Compound  Symmetry  Case  Theory  Remark  Result  observed
Cu3Pd3Au6In4  Fmmm  -  r2SCAN meta-GGA  -  theoretical density 13.36 g/cm³; mean nearest-neighbour distance 2.785 Å; lattice constant a 7.755 Å; cell parameter along the b axis 8.399 Å; lattice parameter c 16.41 Å; average bond length from Pd to its 12 closest atoms 2.862 Å  -
Co7Ni2  P-31m  (10-11) surface, 9.4 Å film  r2SCAN meta-GGA  -  work function φ 4.49 eV  -
TaW₅Mo₃  P-1, #2  neutral vacancy on the Mo sublattice (V_Mo) (site 3 of 4), 36-atom supercell  r2SCAN meta-GGA  -  average outward relaxation of the first-neighbor shell around the defect -0.028 Å; maximum atomic displacement in the host lattice 0.094 Å  -
NbPd6Cu  P4/mmm  neutral Pd-on-Cu antisite, 32-atom cell, from the pure elements  r2SCAN meta-GGA  -  defect formation energy 0.19 eV  -
barium disilicide  P4₃32, #212  -  r2SCAN meta-GGA  -  lattice constant a 6.740 Å  a = 6.715 Å
Fe₂PdAl₂B₂(1 0 0) slab  Cmmm, #65  4.3 Å thick film  HISS  -  density of states within about 0.2 eV of the Fermi energy 0.239 states/eV per atom; DOS spin polarization near E_F 22.36 %; highest spin magnetic moment among all atomic sites 2.788 Bohr magnetons  -
Co₅GaBC  Imm2, #44  -  DFT (PBEsol)  -  magnetic moment 0.27 μB per atom  -
HgZn₃STe₃  Amm2, #38  -  DFT (PBEsol)  doubtful: the gap is so narrow that the bands may be crossed or inverted  calculated smallest direct gap 0.125 eV  -
Ni₂CuIn  I-4m2, #119  -  DFT (PBEsol)  -  K_0 164 GPa  -
Ti₂MnIr₂CuGa₂  P-4m2, #115  -  rev-vdW-DF2  -  density of states within about 0.4 eV of the Fermi energy 0.380 states/eV per atom  -
SrCaPd₂P₂  Pmm2, #25  -  r2SCAN+SOC  -  density of states within about 0.4 eV of the Fermi energy 0.423 states/eV per atom  -
Mg2Sc2MnS6  -  (110) film, about 10 Å thick (on the ordered crystal's own axes), with Se for the outermost S  HISS  -  highest spin magnetic moment among all atomic sites 4.496 Bohr magnetons  -
Sc2Hf3Zr3N8  Fmmm  -  HSE06 hybrid DFT  -  density of states within about 0.4 eV of the Fermi energy 0.238 states/eV per atom  -
Hg₃Mg₆Se₄S₂Te₃  Cm, #8  -  r2SCAN meta-GGA  -  average volume per atom 28.4 Å^3/atom  -
PtPdAl  Pnma, #62  Si-for-Al substitution (Si_Al), substituted fraction x = 1/8  HSE06 hybrid DFT  -  energy of substitution 0.73 eV  -
bismuth selenobromide  P3m1, #156  sheet, 1L  TPSS  doubtful  conduction band minimum below the vacuum level 4.56 eV  -
Rb₂VCl₃F  Immm, #71  -  PBEsol+DMFT  not the ground state  maximum dynamically screened moment of a d shell in the paramagnetic state 2.969 Bohr magnetons; maximum equal-time d-shell moment 3.021 Bohr magnetons  -
Cs2KI3  P-3m1  (11-20) surface, 5.2 Å film  HSE06 hybrid DFT  -  calculated smallest direct gap 4.657 eV  -
ordered MgS₀.₅Te₀.₅(1 1 0) slab  I-42d, #122  8.6 Å thick film  DFT (PBEsol)  -  valence band maximum below the vacuum level 5.92 eV  -
Ag₃Al₅  P3m1, #156  -  SevenNet-0 (machine-learned potential)  -  G_H 18.08 GPa; Hill Young's modulus E_H 50.69 GPa; elastic tensor component C11 96.71 GPa; elastic tensor component C12 71.30 GPa; elastic tensor component C13 79.46 GPa; elastic tensor component C33 146.0 GPa  -
majindeite (Mg₂Mo₃O₈)  -  Bi-for-Mo substitution (Bi_Mo), substituted fraction x = 1/6  HSE06 hybrid DFT  doubtful: it includes the strain energy of another functional's geometry  energy of substitution 5.78 eV  -
NaCl-type scandium monosulfide  -  Mg-for-Sc substitution (Mg_Sc), substituted fraction x = 1/16  r2SCAN+SOC  -  energy of substitution 1.08 eV  -
CuHgSI  Pna21  (010) surface, 8.3 Å film  DFT (PBEsol)  -  conduction band minimum below the vacuum level 4.21 eV  -
InGaAlN3  Cc  Hg substituting for In, 1 in 6  v2-sregTM  -  calculated largest spacing between adjacent energy levels near the Fermi level 1.341 eV  -